Y₂O₃ (yttrium oxide) [#132]
functional: DFT (PBE)
volume per atom: 16.3 Å^3/atom
measured: Y2O3 (Ia-3): volume 14.87 Å³/atom (diffraction)

ScGe₂TaO₆ [#225], at p = 4.5 GPa
functional: MACE-MPA-0 (machine-learned potential)
volume per atom: 12.9 Å^3/atom

TaNbO₅ [#11]
functional: DFT (PBE)
cell parameter a: 3.860 Å
b-axis lattice constant: 7.748 Å
length of lattice vector c: 6.830 Å
ρ_calc: 5.980 g/cm^3
average nearest-neighbor distance: 1.933 Å
lattice parameter β (conventional cell): 105.9 deg

2H-WSe2 [P63/mmc], +2.4% biaxial strain in the (0001) plane
functional: r2SCAN+rVV10
elastic strain energy: 16.54 meV/atom
direction-averaged in-plane stress σip (positive for tension): 5.229 GPa

ZrGeO₄ (zirconium germanate) [#119], at p = 6 GPa
functional: DFT (PBE)
volume per atom: 12.4 Å^3/atom
measured: ZrGeO4 (I41/a) at ambient pressure: volume 10.41 Å³/atom (diffraction)

InGaAsSb [#156], -0.5% (0001) biaxial strain
functional: DFT (PBE)
cell parameter a: 4.349 Å
length of lattice vector c: 7.281 Å
ρ_calc: 5.308 g/cm^3
average nearest-neighbor distance: 2.650 Å
shortest Sb–neighbor distance in the first coordination shell: 2.698 Å
maximum first-shell Sb–neighbour separation r_max: 2.775 Å

B20 cobalt monosilicide
functional: PBE0
computed smallest valence-to-conduction band gap at the same k-point: 0.451 eV

beta-nickel monoaluminide
functional: revPBE
average DOS within approximately ±0.2 eV of the Fermi level: 0.434 states/eV per atom
Fermi-surface average of vF: 6.804 10⁵ m/s
E − E(Amm2): -190.3 meV/atom

In₂GaAlAs₃P [#8], (001) biaxial strain, ε∥ = +2.4%, ε⊥ = 0
functional: DFT-LDA
computed smallest valence-to-conduction band gap at the same k-point: 0.158 eV

Zn₂SnSiO₆ [#146]
functional: MACE-MPA-0 (machine-learned potential)
lowest zone-center optical phonon frequency (negative if imaginary): 102.2 cm^-1

Mo₃NbO₈ [#10]
functional: PET-OMat-S (machine-learned potential)
lowest zone-center optical phonon frequency (negative if imaginary): -553.5 cm^-1

CoAuCu₂Zn₄ [#47]
functional: TPSS
remark: doubtful: it includes the strain energy of another functional's geometry
ΔEf: -0.09 eV per atom